Simulation summary

1. Cd2BaP2 (space group P-3m1, trigonal): PBEsol calculated band gap 0.77 eV; vs experiment: band gap = 1.46 eV (powder, photoluminescence)
2. ordered In0.5Al0.5P0.5As0.5 (space group P3m1, trigonal), +1.2% biaxial strain in the (0001) plane: PBEsol calculated band gap 1.10 eV